MnFeZn₄ in P4/mmm, #123, ε_[100] = +1.6%, uniaxial by HSE06 → magnetic moment 1.16 μB per atom
YInGaAlN4 in Pm by HISS → transverse speed of sound in a polycrystal 3.410 km/s, elastic Debye temperature 480.7 K
Hf₃Te₂SeH₃I₃ in Cm, #8 by SevenNet-l3i5+D3(BJ) (machine-learned potential) → bulk modulus 65 GPa
ordered KLiSe₀.₅Te₀.₅ in P4mm, #99, ε_[110] = -1.2%, uniaxial by mBEEF → energy relative to the unstrained cell 0.827 meV/atom, uniaxial stress, positive in tension -0.702 GPa
Au₆LiAg in Cmmm, #65 by mBEEF → formation energy -0.25 eV per atom
TiAg in P4/mmm, #123 by LDA → volume 15.8 Å³ per atom; vs lab value: volume 17.17 Å³/atom (diffraction)
SnPbMg₂SeTe₃ in Pm, #6 by r²SCAN50+SOC → volume 32.9 Å³ per atom
Cu₂ZnCl₄ in P4̄2m, #111 by PBEsol → mean electronic relative permittivity 4.156, long-wavelength refractive index (mean over directions) 2.039